Ta2Nb4As3Bi3 (space group Cm), -1.5% (100) biaxial strain | r2SCAN | unit-cell edge length a: 13.07 Å | b-axis lattice constant: 3.554 Å | c: 10.73 Å | calculated density: 10.98 g/cm3 | average distance from each atom to its closest neighbor: 2.669 Å | distance from niobium to the closest atom in its first coordination shell: 2.599 Å
Mn4NbTi3 (space group Pmmm) | PBEsol | unit-cell edge length a: 2.963 Å | b-axis lattice constant: 4.191 Å | c: 8.361 Å | calculated density: 7.298 g/cm3 | average distance from each atom to its closest neighbor: 2.545 Å
Bi4CsTe6 (space group C2/m), +2% (100) biaxial strain | HSE06 | unit-cell edge length a: 52.04 Å | b-axis lattice constant: 4.496 Å | c: 14.98 Å | calculated density: 6.715 g/cm3 | average distance from each atom to its closest neighbor: 3.117 Å | distance from bismuth to the closest atom in its first coordination shell: 2.957 Å [experiment: Bi4CsTe6 (C2/m): a = 51.92, b = 4.402, c = 14.512 Å (single crystal, 293 K, single-crystal X-ray diffraction, on the paper's own axes); unstrained Bi4CsTe6 (C2/m): density 7.088 g/cm³ (single crystal, 293 K, X-ray density, single-crystal X-ray diffraction)]
Ge7SiC4 (space group P3m1) | r2SCAN | unit-cell edge length a: 3.437 Å | c: 17.69 Å | calculated density: 5.362 g/cm3 | average distance from each atom to its closest neighbor: 1.994 Å
PtN2O2 (space group R-3m), under uniaxial strain of +1.2% in the [1-100] direction | r2SCAN+D3(BJ) | unit-cell edge length a: 3.171 Å | calculated density: 6.270 g/cm3 | average distance from each atom to its closest neighbor: 1.666 Å | distance from platinum to the closest atom in its first coordination shell: 2.039 Å | longest Pt bond length in the first coordination shell: 2.046 Å | average strain perpendicular to the loading direction: -0.362 %
Mn2CaSb2 (space group P-3m1) | PBEsol (remark: not the ground state) | unit-cell edge length a: 4.175 Å | c: 7.595 Å | calculated density: 5.698 g/cm3 | average distance from each atom to its closest neighbor: 2.702 Å | distance from calcium to the closest atom in its first coordination shell: 3.133 Å | longest Ca bond length in the first coordination shell: 3.133 Å [experiment: a = 4.536, c = 7.493 Å (single crystal, single-crystal XRD)]
ZnHg3Te4 (space group Fmm2) | r2SCAN | unit-cell edge length a: 9.136 Å | b-axis lattice constant: 9.140 Å | c: 12.90 Å | calculated density: 7.258 g/cm3 | average distance from each atom to its closest neighbor: 2.728 Å
FeCo3Ni4 (space group Immm), +0.8% biaxial strain in the (100) plane | r2SCAN | unit-cell edge length a: 3.448 Å | b-axis lattice constant: 3.586 Å | c: 14.01 Å | calculated density: 8.958 g/cm3 | average distance from each atom to its closest neighbor: 2.448 Å | distance from cobalt to the closest atom in its first coordination shell: 2.441 Å
In7GaTe3Se5 (space group P3m1), at 4.5 GPa | HSE06+D3 | unit-cell edge length a: 3.970 Å | c: 32.56 Å | calculated density: 6.168 g/cm3 | average distance from each atom to its closest neighbor: 2.640 Å | distance from gallium to the closest atom in its first coordination shell: 2.512 Å | longest Ga bond length in the first coordination shell: 2.575 Å
Co3Mn2Si (space group Cmmm), -1.5% (001) biaxial strain | PBEsol | unit-cell edge length a: 3.888 Å | b-axis lattice constant: 11.73 Å | c: 5.658 Å | calculated density: 8.102 g/cm3 | average distance from each atom to its closest neighbor: 2.379 Å | distance from manganese to the closest atom in its first coordination shell: 2.398 Å
InBi2S4I (space group C2/m), +3% (001) biaxial strain | r2SCAN | unit-cell edge length a: 13.10 Å | b-axis lattice constant: 4.073 Å | c: 9.845 Å | calculated density: 5.661 g/cm3 | average distance from each atom to its closest neighbor: 2.715 Å | distance from iodine to the closest atom in its first coordination shell: 3.470 Å
ZnRh3 (space group Imm2), +0.75% (100) biaxial strain | r2SCAN | unit-cell edge length a: 2.706 Å | b-axis lattice constant: 8.686 Å | c: 4.698 Å | calculated density: 11.25 g/cm3 | average distance from each atom to its closest neighbor: 2.642 Å | distance from zinc to the closest atom in its first coordination shell: 2.640 Å
Ti4W5 (space group I4/mmm) | r2SCAN | unit-cell edge length a: 9.582 Å | c: 3.162 Å | calculated density: 12.71 g/cm3 | average distance from each atom to its closest neighbor: 2.714 Å | distance from tungsten to the closest atom in its first coordination shell: 2.705 Å | longest W bond length in the first coordination shell: 3.162 Å
Mn3Ta5 (space group P4/mmm), under uniaxial strain of +2.25% in the [001] direction | r2SCAN | unit-cell edge length a: 3.063 Å | c: 13.09 Å | calculated density: 14.46 g/cm3 | average distance from each atom to its closest neighbor: 2.656 Å | distance from tantalum to the closest atom in its first coordination shell: 2.655 Å | longest Ta bond length in the first coordination shell: 3.467 Å
Cs2GeBr4 (space group I4/mmm) | PBEsol | unit-cell edge length a: 5.481 Å | c: 17.67 Å | calculated density: 4.117 g/cm3 | average distance from each atom to its closest neighbor: 2.988 Å
Ni4RuCo3Si4 (space group P-1), +2% (100) biaxial strain | r2SCAN | unit-cell edge length a: 6.263 Å | b-axis lattice constant: 6.411 Å | c: 8.028 Å | calculated density: 7.765 g/cm3 | average distance from each atom to its closest neighbor: 2.284 Å | distance from silicon to the closest atom in its first coordination shell: 2.231 Å
Rh2Mn2Ba2As3P (space group C2), under 4.5 GPa | r2SCAN | unit-cell edge length a: 5.648 Å | b-axis lattice constant: 12.18 Å | c: 5.652 Å | calculated density: 7.230 g/cm3 | average distance from each atom to its closest neighbor: 2.501 Å | distance from rhodium to the closest atom in its first coordination shell: 2.250 Å
ScSb3Se4Te2, two-dimensional structure, uniaxial ΔL/L_0 = +2% along the in-plane direction orthogonal to a shortest lattice vector | r2SCAN | unit-cell edge length a: 4.050 Å | b-axis lattice constant: 7.296 Å | average distance from each atom to its closest neighbor: 2.783 Å | vertical height h between the lowest and highest atoms: 6.822 Å | distance from selenium to the closest atom in its first coordination shell: 2.678 Å | longest Se bond length in the first coordination shell: 3.276 Å
AlGa2In3P6 (space group Pm), under 3 GPa | r2SCAN | unit-cell edge length a: 5.617 Å | b-axis lattice constant: 3.956 Å | c: 11.91 Å | calculated density: 4.372 g/cm3 | average distance from each atom to its closest neighbor: 2.380 Å | distance from indium to the closest atom in its first coordination shell: 2.494 Å
SnKAs (space group P63mc) | r2SCAN | unit-cell edge length a: 4.139 Å | c: 12.81 Å | calculated density: 4.067 g/cm3 | average distance from each atom to its closest neighbor: 2.921 Å | distance from tin to the closest atom in its first coordination shell: 2.729 Å | longest Sn bond length in the first coordination shell: 2.729 Å [experiment: a = 4.102, c = 12.816 Å (diffraction)]
VGaO2 (space group R-3m) | r2SCAN | unit-cell edge length a: 2.791 Å | c: 19.54 Å | calculated density: 5.768 g/cm3 | average distance from each atom to its closest neighbor: 2.009 Å
IrCoSb2O8 (space group P-1) | r2SCAN | unit-cell edge length a: 4.555 Å | b-axis lattice constant: 5.288 Å | c: 5.970 Å | calculated density: 7.720 g/cm3 | average distance from each atom to its closest neighbor: 1.919 Å | distance from oxygen to the closest atom in its first coordination shell: 1.838 Å
Sn3In2Pd3 (space group R-3m), under 10 GPa | r2SCAN | unit-cell edge length a: 6.339 Å | c: 12.86 Å | calculated density: 10.07 g/cm3 | average distance from each atom to its closest neighbor: 2.818 Å | distance from indium to the closest atom in its first coordination shell: 2.818 Å | longest In bond length in the first coordination shell: 2.818 Å
Bi2CaO6 (space group P-31m) | HSE06 | unit-cell edge length a: 5.513 Å | c: 5.045 Å | calculated density: 6.928 g/cm3 | average distance from each atom to its closest neighbor: 2.134 Å | distance from bismuth to the closest atom in its first coordination shell: 2.097 Å | longest Bi bond length in the first coordination shell: 2.097 Å